Calculated properties

According to DFT (r2SCAN), CsBa₂LaPt₂Zn₂C₁₂ in P3̄m1, trigonal has an atomic volume of 16.2 Å3/atom. At the DFT (PBEsol) level, Zr₂Re₇N₁₄ in C222₁, orthorhombic shows an atomic volume of 11.4 Å3/atom. According to r²SCAN+rVV10, rock-salt CaO in Fm3̄m, cubic has an electron effective mass for density of states calculations of 1.32 m_0, a valence-band DOS effective mass of 3.40 m_0, a minimum energy separation to the next conduction band for states near the CBM of 4.54 eV, a smallest principal value of the conduction-band effective mass tensor of 0.57 m_0, a maximum directional electron effective mass of 0.57 m_0 and an abs(Ec↑ − Ec↓) of 0.00 eV. Experiment gives CaO (phase not stated) an electron mass of 0.5 m_e (700 K, Hall mobility). According to r²SCAN+rVV10, InNbMoO₇ in P2₁/m, monoclinic has an atomic volume of 12.5 Å3/atom. According to DFT (r2SCAN), SrTh₁₃RuS₁₃ in P4/mmm, tetragonal has a rigidity modulus of 40 GPa and a modulus of elasticity in tension of 107 GPa. At the RPBE level, the L21 Co₂CrGe (110) surface shows a DFT-RPBE adsorption energy Ead of molecularly adsorbed N₂ of -0.42 eV. According to r²SCAN+rVV10, Mn₃Re₂O₁₀ in R3̄m, rhombohedral has an atomic volume of 16.0 Å3/atom. According to DFT (r2SCAN), the ZrZnSi (101) surface in Pnma, orthorhombic has a surface energy γ of 1.55 J m⁻². According to r²SCAN+rVV10, Na₂ZrCl₆ in P4₂/mnm, tetragonal has a decomposition energy (negative if stable) of 7 meV per atom. At the r²SCAN+rVV10 level, As2O5 in P21/c shows an atomic volume of 11.1 Å3/atom. Measurements on As2O5 (P212121) find a volume of 12.07 Å³/atom (diffraction). At the r²SCAN+U level, Ni₈CrGe₇Te₈O₄₈ in C2, monoclinic (remark: the magnetic order is undecided) shows a total magnetic moment per atom of 0.03 μ_B/atom. According to RPBE, the KMo₅SeS₉ (001) surface in P1̄, triclinic (slab: large) has a H adsorption energy (RPBE) of 0.02 eV and a RPBE-calculated ΔE_ads(H) − ΔE_ads(OH) of -1.17 eV.